Calculated properties

| Formula | Space group | Case | Theory | Volume [Å³/atom] | measured |
|---|---|---|---|---|---|
| Mo₂Rb₃Br₉ | R3m | - | DFT-r2SCAN | 33 | Mo2Rb3Br9 (P63/mmc): volume = 31.38 Å³/atom (diffraction) |
| LuIr3Ge2 | P6/mmm | - | DFT-PBE | 17 | - |
| ScFeLi₂O₄ | Imma | - | r2SCAN+U | 10 | - |
| Ni₃Ti | R3̄m | - | DFT-PBE | 12 | Ni3Ti (P63/mmc): volume = 11.67 Å³/atom (diffraction) |
| N₂H₂O₇Br₂ | C2 | spin-restricted | r2SCAN+D4 | 17 | - |
| Lu₇P₃S₆ | P3̄1m | - | DFT-r2SCAN | 23 | - |
| Mn₂AgO₄ | Imma | - | r2SCAN+U | 12 | - |
| Y2RuPtGa2 | Pmn21 | - | DFT-PBE | 19 | - |